At the a learned potential, on a structure that the potential relaxed and DFT didn't level, monoclinic CuIr₂Ni₂ in C2/m shows a volume of the MLFF-optimized structure without DFT optimization of 12.25 Å³ per atom, a ΔE_f with both energy and relaxation from an ML potential instead of DFT of 0.049 eV/atom and a ML-potential decomposition energy (negative if stable, structure relaxed by the potential and not by DFT) of 89 meV/atom. At the linear response in r²SCAN level, tetragonal PdLiH₂ in P4/mmm (spin-orbit: if heavy) shows an electron-phonon coupling constant of 0.46. According to r2SCAN meta-GGA, cubic Bi₄Cu₃Ac₃ in I-43d has a G of 39 GPa and a Young's modulus of 97 GPa. According to HSE06+D3, hexagonal indium(II) sulfide (InS) in P6₃/mmc has a calculated minimum direct energy gap of 1.70 eV and a D_calc of 4.80 g/cm^3. As measured, InS (Pnnm) has a smallest direct gap of 2.45 eV (single crystal, 290 K, electroreflectance). As measured, InS (orthorhombic, Pnnm) has a density of 5.2 g/cm³ (298 K). According to r2SCAN meta-GGA, rhombohedral CuLi in R-3m has a magnetic moment of 0.00 μB per atom. At the HSE06 hybrid DFT level, MgNiO2 in R-3m (temperature: 300) (remark: without scattering by spins) shows a κ_L along the highest-κ_L direction (BTE, HSE06, 300 K) of 25.56 W/(m·K), a κ_L,avg (300 K, isotopically pure, BTE, HSE06) of 25.29 W/(m·K), an a-axis lattice thermal conductivity at room temperature (BTE, HSE06) of 25.56 W/(m·K), a lattice thermal conductivity κ_b at room temperature from HSE06 BTE calculations of 25.56 W/(m·K) and a κ_L,c (300 K, BTE, HSE06) of 20.82 W/(m·K). At the HSE06 hybrid DFT level, monoclinic Sn₄TeSe₃ in Pm shows a calculated band gap of 0.86 eV. At the r²SCAN+D4 level, monoclinic Zr₃Te₄Se₂ in C2/m shows a volume per atom of 30.1 Å³ per atom. According to HSE06 hybrid DFT, tetragonal TiGeO₄ in I-4m2 has a magnetic moment of 0.00 μB per atom. According to r²SCAN+U, Na2NiO2 in Cmc21 has a magnetic moment of 0.00 μB per atom. At the strained cells' levels (r²SCAN, without spin-orbit coupling) level, GaRh3O6 in Pc (temperature: 900, bands: hse06, carriers: electrons, doping: 19) shows a deformation potential constant E_1 for electrons of 5.4 eV. According to r2SCAN meta-GGA, tetragonal Ga₂Cd₂Ac in I4/mmm has a G of 45 GPa and a Young's modulus of 110 GPa. At the r²SCAN+rVV10 level, YBeSi2 in Cmcm shows a volume per atom of 16.3 Å³ per atom. At the r2SCAN meta-GGA level, a (010) slab of orthorhombic Ta₃TlO₈F₂ in Cmmm shows a VBM depth below vacuum of 6.67 eV. At the HSE06 hybrid DFT level, OsB4 in P42/nmc shows a calculated minimum direct energy gap of 3.08 eV, a calculated E_g^SOC of 2.75 eV, a D_calc of 9.90 g/cm^3 and an energy relative to competing phases of 49 meV/atom. At the PBEsol+DMFT at 600 K, paramagnetic, with an assumed rate for phonons level, orthorhombic Mn₂DySr₃O₈ in Amm2 shows an electrical resistivity at 600 K from dynamical mean-field theory of 2829 μΩ cm and a S (DMFT, 600 K) of 1 uV/K.